B2O3 (R3); r²SCAN; electronic permittivity 2.17; lowest optical vibration at Γ 114 cm⁻¹; highest vibration at Γ, with the longitudinal shift 1561 cm⁻¹; mean frequency of the polar vibrations 535 cm⁻¹
LuCuHgSe3 (R3m); PBE; density 7.40 g/cm³; energy above competing phases 45 meV/atom; cohesive energy 3.43 eV/atom
TlPd2S3 (R-3m); HSE06; theoretical least direct gap 1.62 eV
NbRhP (Pnma, orthorhombic); r²SCANh; density 8.94 g/cm³
BaOs₂P₂ (I4/mmm, tetragonal); r²SCAN; logarithmic mean energy of the phonons that couple in r2SCAN 14.3 meV; product of λ and the phonons' mean square energy in r2SCAN 145 meV²
BaCu2Zn3 (P6/mmm); r²SCAN; energy of formation -0.10 eV per atom
Lu2MgRh (Fm-3m); r²SCAN+rVV10; mean absorption of a small sphere in water from 700 to 1350 nm 11.4 μm² per μm³; mean absorption of a small sphere in water from 400 to 700 nm 17.3 μm² per μm³
BiOAt (P4/nmm, tetragonal); r²SCAN+rVV10; energy of formation -0.99 eV per atom
CaAuBi (P-62m, hexagonal); r²SCAN; density 9.48 g/cm³; cohesive energy 3.28 eV/atom; states at Fermi level 0.195 per eV per atom
Zr₂HS₃Cl₃ (Cm, monoclinic); r²SCAN+rVV10; theoretical least direct gap 2.61 eV
BNH₂ (Cmc2₁, orthorhombic); r²SCAN+D4; energy of formation -0.65 eV per atom
Pb₅SiO₄(PO₄)₂ (P2₁/m, monoclinic); HSE06; theoretical band gap 4.31 eV
γ-Si3N4 (Fd-3m); r²SCAN; density 4.03 g/cm³; cohesive energy 5.86 eV/atom [experimental value: density 4 g/cm³ (γ); Si3N4 (hexagonal): cohesive energy 5.93 eV per atom (atomization energy from thermochemical data at 298 K)]
Tl₃NbO₄ (Ama2, orthorhombic); r²SCAN; net moment 0.00 μB per atom
BiTeCl (P63mc); HSE06; theoretical band gap 1.81 eV [experimental value: band gap 0.77 eV (an absorption edge that doping may raise slightly, at 5 K, by infrared transmission, on thin flakes)]
YB₂C₂ (Pbcn, orthorhombic); PBEsol; mean linear thermal expansion at 300 K in the full quasi-harmonic approximation by PBEsol 4.2 10⁻⁶/K; share of the other modes' expansion at 300 K that stiffening modes cancel, by PBEsol 0.0 %
Ruddlesden–Popper Cs₂SnI₄; r²SCAN+rVV10; theoretical Kane energy of the transition across the least direct gap 4.32 eV
Cs₂Mo₃Te₃ (P-6m2, hexagonal); PBEsol; spin polarisation of the current, negative for the minority spin 0.0 %; ratio of the highest to the middle plasma frequency 5.1
Mo₂BC (Cmcm, orthorhombic); PBE; volume 10.4 Å³ per atom
CsCaLuF₆ (F-43m, cubic); r²SCAN+rVV10; volume 18.9 Å³ per atom
KGaSbH (P6₃mc, hexagonal); HSE06; energy of formation -0.39 eV per atom
ordered In₀.₅Al₀.₅I₂ (I4₁/a, tetragonal), temperature: 300, bands: hse06, carriers: holes, doping: 19; perturbation theory (r²SCAN); electronic permittivity, as AMSET was given it 4.7
GaSe (C2/m, monoclinic); r²SCAN+rVV10; lowest optical vibration at Γ 97 cm⁻¹; highest vibration at Γ, with the longitudinal shift 309 cm⁻¹
Mg₂SnCl₆ (P-31m, trigonal); vdW-DF-cx; energy of formation -1.71 eV per atom